Calculations on Ga3PAs2 (P3m1) (ε_[1-100] = -2%, uniaxial) with MACE-MPA-0 (machine-learned potential) yield a ΔE vs. the undeformed cell of 2.792 meV atom⁻¹ and an applied uniaxial stress (σ > 0 for tension) of -1.951 GPa.
With GGA-PBE, we obtain for wurtzite CuH an arithmetic mean of the Voigt and Reuss shear moduli of 34.69 GPa, a Young's modulus (Voigt–Reuss–Hill average) of 94.45 GPa, a single-crystal elastic constant C11 of 152.7 GPa, a single-crystal elastic constant C12 of 87.25 GPa and a single-crystal elastic constant C13 of 93.16 GPa.
With SevenNet-0 (machine-learned potential), we obtain for hexagonal close-packed Sn an energy difference ΔE relative to the diamond-type (A4) structure of 21.53 meV atom⁻¹.
With GGA-PBE, we obtain for Ga2InP3 (Cmc21) a conduction-band effective mass of 0.08 m₀.
Calculations on ordered In0.5Ga0.5P0.5As0.5 (Pmm2) (+0.5% isotropic strain within the (100) plane) with GGA-PBE yield an atomic volume of 25.2 Å3/atom.
With GGA-PBE, we obtain for SnHf5N8 (R-3m) a crystallographic density D_x of 9.944 g cm⁻³, an average nearest-neighbor distance of 2.115 Å, an a of 6.455 Å, a lattice parameter c of 15.60 Å and a first-shell ⟨d⟩ at the Hf site of 2.164 Å.
Calculations on RbCr11O17 (R3m) with PBE+U yield a formation energy per atom of -2.19 eV/atom.
Calculations on Pt4Bi7Sb (R3) with SevenNet-l3i5 (machine-learned potential) yield a frequency of the lowest Γ-point optical mode (negative values denote imaginary frequencies) of 29.68 cm⁻¹.
Calculations on Ca2Cu3O4Cl2 (I4/mmm) with GGA-PBEsol yield a magnetic moment of 0.07 μ_B/atom.
Calculations on WMoS2Se2 (P-6m2) with PBE+D3(BJ) yield an atomic volume of 18.5 Å3/atom.
With GGA-PBE, we obtain for InAg2Au (Fm-3m) (at 12 GPa) an atomic volume of 17.2 Å3/atom.
Calculations on ordered Ga0.5Al0.5As (P2/m) with HSE06@PBE yield a theoretical band-gap energy of 0.58 eV.
Calculations on rock-salt BiSe with GFN1-xTB (tight binding) yield an atomic volume of 26.2 Å3/atom. When BiSe (Fm-3m) is measured, the volume is 26.87 Å³/atom (diffraction).
With MACE-MPA-0 (machine-learned potential), we obtain for GaYBi2 (P3m1) (remark: without LO-TO splitting) a highest Γ-point phonon frequency of 140 cm⁻¹.
Calculations on NbWS4 (Cmmm) with GGA-PBEsol yield an atomic volume of 18.8 Å3/atom.
With BLYP, we obtain for BiFeRu2 (Fm-3m) a DOS within ~0.2 eV of E_F of 0.751 states/eV per atom, a ⟨v_F⟩ of 2.307 10⁵ m/s, a spin polarization around the Fermi energy of -40.25 % and a max. atomic spin moment m_s of 3.252 μ_B.